Simulation summary

With HSE06+D3(BJ), we obtain for selenium incorporated on the oxygen sublattice (Se_{O}) in AsOF (space group P2₁) (doped with 25% selenium) a calculated maximum gap around the Fermi energy of 3.876 eV and a calculated electronic gap between occupied and empty levels of 3.876 eV.
Calculations on Sc₂MnTeO₈ (space group Cmmm) with evGW0@r²SCAN yield a calculated maximum gap around the Fermi energy of 3.035 eV and a calculated electronic gap between occupied and empty levels of 3.035 eV.
Calculations on SnAl4O7 (space group Pmn21) with PBE0 yield a calculated maximum gap around the Fermi energy of 5.397 eV and a calculated electronic gap between occupied and empty levels of 5.397 eV.
With HSE06, we obtain for P substituting for O (next to 6 Ba) in Ba3NiO4 (space group R-3c) (1 in 16) a calculated maximum gap around the Fermi energy of 1.232 eV, a calculated electronic gap between occupied and empty levels of 0.818 eV, a net magnetic moment of the simulation cell (spin only) of 7 Bohr magnetons and a maximum spin magnetic moment on a single atom of 1.566 Bohr magnetons.
Calculations on a neutral aluminum-site vacancy (V_{Al}) in ordered Sc₀.₅Al₀.₅N (space group Pmc2₁) (simulation box of 32 atoms) with r2SCAN yield a calculated maximum gap around the Fermi energy of 1.574 eV and a calculated electronic gap between occupied and empty levels of 0.484 eV.
With HSE06, we obtain for InSiTe₃ (space group P3̄1m) a calculated maximum gap around the Fermi energy of 0.819 eV and a calculated electronic gap between occupied and empty levels of 0.819 eV.
With HISS, we obtain for selenium incorporated on the magnesium sublattice (Se_{Mg}) in post-perovskite MgSiO₃ (doped with 8.33% selenium) a calculated maximum gap around the Fermi energy of 3.860 eV and a calculated electronic gap between occupied and empty levels of 3.542 eV. Experimentally, undoped MgSiO3 (enstatite, Pbca) has a band gap of 8.8 eV (300 K, normal-incidence specular reflectance).
With HSE06, we obtain for a neutral phosphorus-site vacancy (V_{P}) in MgGeP₂ (space group P4̄m2) (simulation box of 32 atoms) a calculated maximum gap around the Fermi energy of 0.370 eV and a calculated electronic gap between occupied and empty levels of 0.000 eV. Experiment gives undoped MgGeP2 (sphalerite, F-43m) a band gap of 2.0 eV.
Calculations on NbCl₂BrI (space group Immm) with LDA yield a calculated maximum gap around the Fermi energy of 0.901 eV and a calculated electronic gap between occupied and empty levels of 0.901 eV.
Calculations on a neutral barium-site vacancy (V_{Ba}) (12-fold site) in Ba₃Ti₂S₇ (space group I4/mmm) (simulation box of 24 atoms) with HSE06 yield a calculated maximum gap around the Fermi energy of 0.330 eV and a calculated electronic gap between occupied and empty levels of 0.000 eV.
Calculations on iron incorporated on the magnesium sublattice (Fe_{Mg}) in MgTa₂O₆ (space group P4₂/mnm) (1/4 substitution) with B3LYP (remark: doubtful) yield a calculated maximum gap around the Fermi energy of 2.762 eV. When MgTa2O6 (P42/mnm) is measured, the optical gap is 4.28 eV (at an unstated temperature, from the absorption edge in transmission, on a single crystal).
Calculations on Cs₂LaLuS₄ (space group P3̄m1) with MVS yield a calculated maximum gap around the Fermi energy of 2.866 eV and a calculated electronic gap between occupied and empty levels of 2.866 eV.
Calculations on lead incorporated on the gold sublattice (Pb_{Au}) in Ra₂AuInO₄ (space group P4/mmm) (1/4 substitution) with HSE06 (remark: doubtful: the cell's symmetry or starting geometry may have kept it from a lower structure) yield a calculated maximum gap around the Fermi energy of 0.869 eV and a calculated electronic gap between occupied and empty levels of 0.000 eV.
With GW (G0W0 from HSE06), we obtain for CaGe2O5 (space group P-1) a calculated maximum gap around the Fermi energy of 5.773 eV and a calculated electronic gap between occupied and empty levels of 5.773 eV.
With r2SCAN, we obtain for oxygen incorporated on the silicon sublattice (O_{Si}) (site 2 of 3) in BaSi₂ (space group Pnma) (1/16 substitution) a calculated maximum gap around the Fermi energy of 0.741 eV and a calculated electronic gap between occupied and empty levels of 0.000 eV. Measurements on undoped BaSi2 (orthorhombic BaSi2 type, Pnma) find a band gap of 1.3 eV (300 K, indirect).
Calculations on CsKSiH₆ (space group F4̄3m) with LDA yield a calculated maximum gap around the Fermi energy of 1.753 eV and a calculated electronic gap between occupied and empty levels of 1.753 eV.
Calculations on a neutral strontium-site vacancy (V_{Sr}) in Sr₂GeO₄ (space group I4/mmm) (simulation box of 35 atoms) with HSE06 yield a calculated maximum gap around the Fermi energy of 3.951 eV, a calculated electronic gap between occupied and empty levels of 0.053 eV, a net magnetic moment of the simulation cell (spin only) of 2 Bohr magnetons and a maximum spin magnetic moment on a single atom of 0.342 Bohr magnetons.
Calculations on ordered Cd₀.₈Hg₀.₂S₀.₄Se₀.₆ (space group P1) with PBEsol yield a calculated maximum gap around the Fermi energy of 0.303 eV and a calculated electronic gap between occupied and empty levels of 0.303 eV.
With HSE06, we obtain for arsenic incorporated on the sulfur sublattice (As_{S}) (site 2 of 3) in MgCu₂SiS₄ (space group Pmn2₁) (1/16 substitution) a calculated maximum gap around the Fermi energy of 2.406 eV and a calculated electronic gap between occupied and empty levels of 0.000 eV. Measurements on undoped MgCu2SiS4 (Pmn21) find an optical gap of 3.2 eV (at an unstated temperature, by diffuse reflectance).
Calculations on calcium incorporated on the strontium sublattice (Ca_{Sr}) in SrB₆ (space group Pm3̄m) (1/8 substitution) with HSE06 yield a calculated maximum gap around the Fermi energy of 0.418 eV and a calculated electronic gap between occupied and empty levels of 0.418 eV. Measurements on undoped SrB6 (cubic hexaboride, Pm-3m) find a band gap of 1.15 eV (single crystal, ARPES).
With DD-PBE0, we obtain for gallium incorporated on the mercury sublattice (Ga_{Hg}) in ordered Mg₀.₅Cd₀.₂₅Hg₀.₂₅Te (space group P3m1) (1/4 substitution) (remark: doubtful) a calculated maximum gap around the Fermi energy of 0.652 eV, a net magnetic moment of the simulation cell (spin only) of 0.500 Bohr magnetons and a maximum spin magnetic moment on a single atom of 0.113 Bohr magnetons.
Calculations on InAl₅P₂Sb₄ (space group P1) with HSE06 yield a calculated maximum gap around the Fermi energy of 0.979 eV and a calculated electronic gap between occupied and empty levels of 0.979 eV.
With HSE12s, we obtain for arsenic incorporated on the oxygen sublattice (As_{O}) in powellite (CaMoO₄) (1/16 substitution) (remark: doubtful) a calculated maximum gap around the Fermi energy of 1.304 eV. As measured, undoped CaMoO4 (I41/a) has a band gap of 3.87 eV (powder, optical band gap).
With HSE06+D3(BJ), we obtain for Ta substituting for Mo in WMoS3Se (space group P-1) (1 in 4) a calculated maximum gap around the Fermi energy of 0.748 eV and a calculated electronic gap between occupied and empty levels of 0.000 eV.